wurtzite ZnO containing 16.7 at.% magnesium relative to total cations, σ = 0, single SQS configuration, Zn₄₀Mg₈O₄₈
functional: r2SCAN meta-GGA
remark: not checked against measurements
cell length a: 3.241 Å
c-axis lattice parameter: 5.194 Å

wurtzite GaN with Be on 2.08% of the cation sites and O on 2.08% of the anion sites, stress-free, one quasi-random Ga47BeN47O cell
functional: DFT (PBEsol)
remark: not checked against measurements
cell length a: 3.177 Å
c-axis lattice parameter: 5.173 Å

layered hexagonal phase of GaN containing magnesium at 4.17% and silicon at 4.17% of the cation sites, constrained to stay flat, σ = 0, single SQS configuration, Ga₄₄Mg₂Si₂N₄₈
functional: DFT-LDA
remark: not checked against measurements
cell length a: 3.280 Å
c-axis lattice parameter: 4.626 Å

rock salt AlN with Zn on 8.33% of the cation sites and O on 8.33% of the anion sites, stress-free, one quasi-random Al44Zn4N44O4 cell
functional: DFT (PBEsol)
remark: not checked against measurements
cell length a: 4.067 Å

wurtzite AlN with Sr on 12.5% of the cation sites and Ti on 12.5% of the cation sites, stress-free, one quasi-random Al36Sr6Ti6N48 cell
functional: DFT (PBEsol)
remark: not checked against measurements
cell length a: 3.243 Å
c-axis lattice parameter: 5.118 Å

Ruddlesden-Popper Sr2TiO4, (001) film at +0.5% biaxial strain, space group I4/mmm, the ideal Ruddlesden-Popper cell's axes a ≤ b
functional: DFT-LDA
remark: not checked against measurements
a-axis length: 3.854 Å
lattice parameter b: 3.854 Å
c-axis lattice constant: 12.338 Å
Vf.u.: 91.61 Å^3
average inter-octahedral bond angle at the shared anions: 180.0 deg

cubic (B1) Al₀.₆₇Sc₀.₃₃N with 8.33% cation-site Ca and 8.33% anion-site O substitution, σ = 0, single SQS configuration, Al₂₈Sc₁₆Ca₄N₄₄O₄
functional: DFT-LDA
remark: not checked against measurements
cell length a: 4.246 Å

Y-doped polar orthorhombic Hf₀.₅Zr₀.₅O₂ (Pca2₁) with Y on 6.25% of cation sites and charge-compensating vacancies on 1.56% of O sites, (001) film, in-plane biaxial strain -3%, a single quasi-random Hf₁₅Zr₁₅Y₂O₆₃ configuration
functional: DFT-LDA
remark: not checked against measurements
cell length a: 5.051 Å
lattice constant b: 4.862 Å
c-axis lattice parameter: 5.157 Å

wurtzite GaN with Zn on 16.7% of the cation sites and Hf on 16.7% of the cation sites, (0001) film at +2% biaxial strain, one quasi-random Ga32Zn8Hf8N48 cell
functional: r2SCAN meta-GGA
remark: not checked against measurements
cell length a: 3.331 Å
c-axis lattice parameter: 5.141 Å

Sc-doped layered hexagonal AlN (25% of cation sites, layers held flat), on a wurtzite-phase (0001) template at -3% epitaxial strain, single quasirandom Al₃₆Sc₁₂N₄₈ supercell
functional: r2SCAN meta-GGA
remark: not checked against measurements
cell length a: 3.127 Å
c-axis lattice parameter: 4.677 Å

perovskite SrTiO3 with 1 Hf for Ti in 4 formula units, (110) film at +2% biaxial strain, space group P1, pseudocubic axes a ≤ b
functional: r²SCAN+rVV10
remark: not checked against measurements; for one orientation of the dopants
a-axis length: 3.958 Å
lattice parameter b: 3.958 Å
c-axis lattice constant: 4.025 Å
Vf.u.: 63.02 Å^3
average inter-octahedral bond angle at the shared anions: 168.0 deg
largest absolute difference between a cell angle and 90°: 1.9 deg

BaIrIn4 (Pmma), axes b < c < a
functional: r2SCAN meta-GGA
cell length a: 8.696 Å
lattice parameter b: 4.419 Å
c-axis lattice parameter: 8.013 Å
experiment: a = 8.642, b = 4.396, c = 7.906 Å (273 K, diffraction, on the paper's own axes)

perovskite-phase CaTiO₃ with Ge occupying 1 of the Ti sites in 8 formula units, SG P1̄, σij = 0, pseudocubic a ≤ b ≤ c
functional: DFT-LDA
remark: not checked against measurements
a-axis length: 3.749 Å
lattice parameter b: 3.762 Å
c-axis lattice constant: 3.764 Å
Vf.u.: 53.06 Å^3
average inter-octahedral bond angle at the shared anions: 153.5 deg
largest absolute difference between a cell angle and 90°: 1.1 deg

rock salt ZnO with uncompensated vacancies on 4.17% of the O sites, σ = 0, Zn₄₈O₄₆ supercell
functional: r2SCAN meta-GGA
remark: not checked against measurements
cell length a: 4.262 Å

Mg and Hf co-doped wurtzite Al₀.₆₇Sc₀.₃₃N (4.17% and 4.17% of cation sites, respectively), σ = 0, single SQS configuration, Al₂₈Sc₁₆Hf₂Mg₂N₄₈
functional: DFT (PBEsol)
remark: not checked against measurements
cell length a: 3.307 Å
c-axis lattice parameter: 4.961 Å

wurtzite Al₀.₆₇Sc₀.₃₃N containing 4.17 at.% lanthanum relative to total cations, σ = 0, single SQS configuration, Al₃₀Sc₁₆La₂N₄₈
functional: DFT (PBEsol)
remark: not checked against measurements
cell length a: 3.304 Å
c-axis lattice parameter: 5.015 Å

half-Heusler LiInSn (F-43m)
functional: DFT (PBEsol)
cell length a: 6.673 Å
experiment: a = 6.676 Å (powder, diffraction)

NaCl-type ScAs
functional: RPBE
cell length a: 5.536 Å
experiment: a = 5.49 Å (rock-salt)

wurtzite Al0.67Sc0.33N with Hf on 4.17% of the cation sites and C on 4.17% of the anion sites, stress-free, one quasi-random Al30Sc16Hf2C2N46 cell
functional: r²SCAN+rVV10
remark: not checked against measurements
cell length a: 3.303 Å
c-axis lattice parameter: 4.950 Å

rutile TiO2 with 1 Zr for Ti in 8 formula units, (101) film clamped to the lattice of MoO2, space group P1, the ideal rutile cell's axes
functional: r²SCAN+rVV10
remark: not checked against measurements; for one orientation of the dopants
a-axis length: 4.635 Å
lattice parameter b: 4.848 Å
c-axis lattice constant: 2.969 Å
Vf.u.: 33.34 Å^3
largest absolute difference between a cell angle and 90°: 1.9 deg

Ni-doped polar orthorhombic ZrO₂ (Pca2₁) with Ni on 3.12% of cation sites and charge-compensating vacancies on 1.56% of O sites, σ = 0, single SQS configuration, Zr₃₁NiO₆₃
functional: DFT (PBEsol)
remark: not checked against measurements
cell length a: 5.253 Å
lattice constant b: 5.047 Å
c-axis lattice parameter: 5.081 Å

CaZrO₃ with the perovskite structure, (001) film, +1% epitaxial strain, P21/m structure, pseudocubic cell with a ≤ b
functional: DFT-LDA
remark: not checked against measurements
a-axis length: 3.994 Å
lattice parameter b: 3.994 Å
c-axis lattice constant: 3.932 Å
Vf.u.: 62.68 Å^3
average inter-octahedral bond angle at the shared anions: 144.4 deg
largest absolute difference between a cell angle and 90°: 2.1 deg

rutile TiO₂ with 1 Ti replaced by Ba and 1 oxygen vacancy in a supercell of 8 formula units, space group Cm, lowest-energy configuration sampled, fully relaxed at zero pressure, a ≤ b in the parent rutile frame
functional: r²SCAN+rVV10
remark: not checked against measurements; the rutile cell is partly reconstructed
a-axis length: 5.034 Å
lattice parameter b: 5.034 Å
c-axis lattice constant: 2.991 Å
Vf.u.: 37.00 Å^3
largest absolute difference between a cell angle and 90°: 12.3 deg

WC-type ZrTe
functional: RPBE
cell length a: 3.825 Å
c-axis lattice parameter: 3.910 Å
experiment: a = 3.76, c = 3.86 Å (diffraction)

Al₃Pd₂Ca (No. 191)
functional: r2SCAN meta-GGA
cell length a: 9.362 Å
c-axis lattice parameter: 4.237 Å
experiment: a = 9.363, c = 4.24 Å (293 K, diffraction)

anatase TiO₂ with 2 O replaced by N and 1 O vacancy per 8 f.u., energetically most favorable arrangement found, stress-free (C2/m), referred to the ideal anatase cell with a ≤ b
functional: DFT (PBEsol)
remark: not checked against measurements
a-axis length: 3.717 Å
lattice parameter b: 3.885 Å
c-axis lattice constant: 9.843 Å
Vf.u.: 35.52 Å^3
largest absolute difference between a cell angle and 90°: 2.1 deg

Gd-doped polar orthorhombic Hf₀.₅Zr₀.₅O₂ (Pca2₁) with Gd on 6.25% of cation sites and charge-compensating vacancies on 1.56% of O sites, (111) film, in-plane biaxial strain 0%, a single quasi-random Hf₁₅Zr₁₅Gd₂O₆₃ configuration
functional: DFT (PBEsol)
remark: not checked against measurements
cell length a: 5.253 Å
lattice constant b: 5.056 Å
c-axis lattice parameter: 5.094 Å

Ca and Hf co-doped wurtzite AlN (8.33% and 8.33% of cation sites, respectively), σ = 0, single SQS configuration, Al₄₀Ca₄Hf₄N₄₈
functional: DFT (PBEsol)
remark: not checked against measurements
cell length a: 3.210 Å
c-axis lattice parameter: 5.045 Å

Tm-doped polar orthorhombic HfO₂ (Pca2₁) with Tm on 12.5% of cation sites and charge-compensating vacancies on 3.12% of O sites, σ = 0, single SQS configuration, Hf₂₈Tm₄O₆₂
functional: DFT (PBEsol)
remark: not checked against measurements
cell length a: 5.234 Å
lattice constant b: 5.050 Å
c-axis lattice parameter: 5.098 Å

perovskite CaTiO3, (111) film clamped to the lattice of SrRuO3, space group Pc, pseudocubic axes a ≤ b ≤ c
functional: DFT-LDA
remark: not checked against measurements
a-axis length: 3.798 Å
lattice parameter b: 3.798 Å
c-axis lattice constant: 3.821 Å
Vf.u.: 55.03 Å^3
average inter-octahedral bond angle at the shared anions: 153.4 deg
largest absolute difference between a cell angle and 90°: 2.0 deg

zinc blende Al₀.₈₃Sc₀.₁₇N doped with 8.33% Gd on the cation sites, σ = 0, single SQS configuration, Al₃₆Sc₈Gd₄N₄₈
functional: r2SCAN meta-GGA
remark: not checked against measurements
cell length a: 4.532 Å

AlAuSc (No. 190)
functional: r2SCAN meta-GGA
cell length a: 7.210 Å
c-axis lattice parameter: 7.352 Å
experiment: a = 7.229, c = 7.242 Å (single crystal, 295 K, single-crystal X-ray diffraction)